Calculated properties

We ran r2SCAN+U on triclinic Mo₄(P₄O₁₃)(PO₄)(P₂O₇) (P-1, no. 2) and found that its maximum local magnetic moment is 1.71 μB, its μ_0M_s is 0.00 T and its energetic preference for ferromagnetism over the lowest-lying alternative ordering is -19 meV per magnetic atom.
We ran r²SCAN on cubic Ce₃Te₄ (cerium telluride) (I-43d, no. 220) (remark: the magnetic order is undecided) and found that its maximum local magnetic moment is 1.23 μB, its μ_0M_s is 0.20 T, its Fermi-level spin polarization magnitude is 98 % and its energetic preference for ferromagnetism over the lowest-lying alternative ordering is 14 meV per magnetic atom. In experiments on Ce3Te4 (I-43d), the ordered moment is 0.66 μB (for Ce, 1.5 K, neutron powder diffraction).
We ran r²SCAN on monoclinic BaCaFeN₂ (barium calcium iron nitride) (C2/m, no. 12) and found that its maximum local magnetic moment is 2.49 μB, its μ_0M_s is 0.00 T and its energetic preference for ferromagnetism over the lowest-lying alternative ordering is -344 meV per magnetic atom.
We ran HSE on tetragonal Ba₃Ta₂O₇ (barium tantalum oxide) (I4/mmm, no. 139) and found that its maximum local magnetic moment is 0.12 μB and its μ_0M_s is 0.04 T.
When tetragonal intermetallic NiPt₄ (I4/m, no. 87) is calculated with r²SCAN, the maximum local magnetic moment is 1.05 μB, the μ_0M_s is 0.40 T, the Fermi-level spin polarization magnitude is 44 % and the energetic preference for ferromagnetism over the lowest-lying alternative ordering is 29 meV per magnetic atom.
We ran r2SCAN+rVV10 on hexagonal La₅Si₃ (lanthanum silicide) (P6₃/mcm, no. 193) (remark: the magnetic order is undecided) and found that its maximum local magnetic moment is 0.20 μB, its μ_0M_s is 0.12 T, its Fermi-level spin polarization magnitude is 34 % and its energetic preference for ferromagnetism over the lowest-lying alternative ordering is 14 meV per magnetic atom.
We ran r2SCAN+U on triclinic Fe₅Cr(PO₄)₆ (P1, no. 1) and found that its maximum local magnetic moment is 4.02 μB, its μ_0M_s is 0.00 T and its energetic preference for ferromagnetism over the lowest-lying alternative ordering is -19 meV per magnetic atom.
When monoclinic intermetallic Tc₃CoRu₉ (Pm, no. 6) is calculated with r²SCAN (remark: the magnetic order is undecided), the maximum local magnetic moment is 1.82 μB, the μ_0M_s is 0.13 T, the Fermi-level spin polarization magnitude is 1 % and the energetic preference for ferromagnetism over the lowest-lying alternative ordering is 4 meV per magnetic atom.
When cubic CuMn₂Te₄ (copper manganese telluride) (Fd-3m, no. 227) is calculated with r²SCAN, the maximum local magnetic moment is 3.95 μB, the μ_0M_s is 0.46 T, the Fermi-level spin polarization magnitude is 75 % and the energetic preference for ferromagnetism over the lowest-lying alternative ordering is 65 meV per magnetic atom.
We ran r²SCAN on Fe4Al3 (P1) (remark: the magnetic order is undecided) and found that its maximum local magnetic moment is 2.80 μB, its μ_0M_s is 0.00 T and its Fermi-level spin polarization magnitude is 0.00 %.
When tetragonal intermetallic MnFe₂Co₃ (P4/mmm, no. 123) is calculated with r²SCAN, the maximum local magnetic moment is 3.34 μB, the μ_0M_s is 2.36 T, the Fermi-level spin polarization magnitude is 78 % and the energetic preference for ferromagnetism over the lowest-lying alternative ordering is 183 meV per magnetic atom.
We ran r²SCAN on Sc8NiCu2 (C2/m) (remark: the magnetic order is undecided) and found that its maximum local magnetic moment is 0.49 μB, its μ_0M_s is 0.09 T and its Fermi-level spin polarization magnitude is 47 %.
We ran PBE0 on Zn7Ta8VO28 (P1) (remark: the magnetic order is undecided) and found that its maximum local magnetic moment is 2.12 μB and its μ_0M_s is 0.06 T.
When monoclinic K₃Eu(PO₄)₂ (P2₁/m, no. 11) is calculated with r²SCAN (remark: the magnetic order is undecided), the maximum local magnetic moment is 5.97 μB, the μ_0M_s is 0.35 T and the energetic preference for ferromagnetism over the lowest-lying alternative ordering is 0.0 meV per magnetic atom.
We ran r²SCAN on rhombohedral intermetallic Rh₂Pd₃ (R-3m, no. 166) (remark: the magnetic order is undecided) and found that its maximum local magnetic moment is 0.15 μB, its μ_0M_s is 0.10 T, its Fermi-level spin polarization magnitude is 6 % and its energetic preference for ferromagnetism over the lowest-lying alternative ordering is 0.0 meV per magnetic atom.
We ran r²SCAN on tetragonal Sr₂CuN₂ (strontium copper nitride) (I4/mmm, no. 139) (remark: the magnetic order is undecided) and found that its maximum local magnetic moment is 0.27 μB, its μ_0M_s is 0.00 T, its Fermi-level spin polarization magnitude is 0.00 % and its energetic preference for ferromagnetism over the lowest-lying alternative ordering is -2 meV per magnetic atom.